Calculated properties

[PBEsol] SnPb3Se2Te2 in Pm: V/N = 30.8 Å³/atom
[PBE] α-MnTe in P63/mmc, -1% uniaxial strain along [1-100]: mean transverse strain ε_trans = 0.279 %
[PBEsol] Ti2NbVN4 in R3m, +1.5% biaxial strain in the (10-10) plane: strain perpendicular to the (10-10) plane = -1.138 %
[PET-OMat-S (machine-learned potential)] NbSiC2 in P3m1: C44 = 41.50 GPa
[PBEsol] SrC2N2S2 in C2/c: d_min(C–first shell) = 1.188 Å, longest center-to-vertex distance in the C coordination polyhedron = 1.188 Å
[PET-OMat-S (machine-learned potential)] Ba2TiNbO6 in P4/mmm: C44 = 94.17 GPa
[GW (G₀W₀@PBE)] 2H-MoTe2 in P63/mmc, at 1 GPa: computed bandgap energy = 0.89 eV [experimental value: MoTe2 (P63/mmc) at ambient pressure: band gap 1.0 eV (indirect, bulk)]
[PBEsol] B3 BeSe, applied [110]–[001] shear of +1.5%: total energy per atom referenced to zero strain = 0.793 meV/atom, shear component of the stress tensor = 1.004 GPa
[r²SCAN+rVV10] YScInN3 in Imm2, applied [001]–[100] shear of +5.4%: hole effective mass (harmonic mean over directions) = 0.624 m_0, total energy per atom referenced to zero strain = 9.131 meV/atom, shear component of the stress tensor = 4.139 GPa
[PET-OMat-S (machine-learned potential)] Ag3Y2In3 in P-6m2 (remark: without LO-TO splitting): maximum zone-center phonon frequency (no LO-TO splitting) = 187 1/cm
[PBEsol] YZn2 in Fd-3m, on the lattice of HfZn2: density of electronic states g(E) within roughly 0.2 eV on either side of the Fermi level = 0.559 states/eV per atom, G_H = 65.88 GPa, Hill Young's modulus E_H = 171.1 GPa, C11 = 222.1 GPa, C12 = 101.6 GPa, C44 = 69.90 GPa
[PBEsol] Rh2O3(II)-type In2O3, -3.6% axial strain in the [001] direction: electron band mass = 0.14 m_0 [experimental value: unstrained In2O3 (Ia-3): electron mass 0.3 m_e (density-of-states)]
[GW (G₀W₀@PBEsol)] γ-CuBr in F-43m: computed bandgap energy = 1.19 eV [experimental value: band gap 3.1 eV (zincblende, low-temperature data where available)]
[SevenNet-l3i5 (machine-learned potential)] CsBrF6 in R-3: lowest Γ-point phonon frequency excluding acoustic modes (imaginary reported as negative) = 45.95 1/cm
[LDA] MnNi2Si in P4_2/mmc (remark: not the ground state): total magnetic moment per atom = 0.90 μB per atom
[PBEsol] Cd2Zn8S8TeSe in Pm, -0.75% axial strain in the [100] direction: electron band mass = 0.13 m_0
[PBEsol] KAlSiO4 in P31c, -1% biaxial strain in the (0001) plane: cell length a = 5.106 Å, c-axis length = 8.832 Å, ρ = 2.634 g/cc, mean nearest-neighbour distance = 1.827 Å, d_min(Al–first shell) = 1.742 Å, longest center-to-vertex distance in the Al coordination polyhedron = 1.749 Å [experimental value: unstrained KAlSiO4 (kalsilite, P63): density 2.61 g/cm³; unstrained KAlSiO4 (trigonal kalsilite, stuffed tridymite type, P31c): a = 5.16, c = 8.71 Å (diffraction)]
[LDA] CdZnSSe in P3m1: electron band mass = 0.10 m_0
[PBEsol] AgCuO in Cmcm, ε_biax = -3% in the (100) plane: electron band mass = 4.18 m_0
[PBE] CuHfN2 in P3m1: ΔH_f = -0.62 eV per atom
[revPBE] Li2TaNbO6 in P4/m (remark: doubtful): hole effective mass (harmonic mean over directions) = 1.959 m_0
[PBEsol+U] TiTaO4 in Cmmm: total magnetic moment per atom = 0.11 μB per atom
[r2SCAN] RbVMnO6 in Imma: density of electronic states g(E) within roughly 0.4 eV on either side of the Fermi level = 0.443 states/eV per atom, spin polarization near E_F = 92.17 %, largest atomic spin magnetic moment = 1.501 μB
[PET-OMat-S (machine-learned potential)] TaMoCSi in R3m, ε_biax = +0.8% in the (0001) plane: V/N = 13.7 Å³/atom
[PBEsol] FeB-type HfSi, +2% axial strain in the [100] direction: density of electronic states g(E) within roughly 0.2 eV on either side of the Fermi level = 0.236 states/eV per atom, total energy per atom referenced to zero strain = 3.697 meV/atom, applied uniaxial stress (σ > 0 for tension) = 3.573 GPa
[LDA] NiCuAl6 in P-6m2: V/N = 14.5 Å³/atom
[rigid-ion Morse (force field)] MnO in R-3m, ε_biax = -2% in the (0001) plane (remark: doubtful): total energy per atom referenced to zero strain = 7.271 meV/atom, mean in-plane stress σ_∥ (positive = tensile) = -5.489 GPa
[PBEsol] MgHfSi in P6_3/mmc: bulk elastic modulus = 108 GPa
[PBE] SnGeSe2 in Pmc2_1, +2% axial strain in the [100] direction: computed minimum direct energy gap = 0.779 eV
[LDA] NaAgSe in P4/nmm, ε_biax = -1.5% in the (001) plane: lowest Γ-point phonon frequency excluding acoustic modes (imaginary reported as negative) = 49.32 1/cm
[PBEsol] LaLuAl2O6 in R32: electron band mass = 1.71 m_0
[r²SCAN+rVV10] Fe in Fm-3m, without spin polarization: V/N = 9.9 Å³/atom [experimental value: Fe (Fm-3m): volume 11.58 Å³/atom (diffraction)]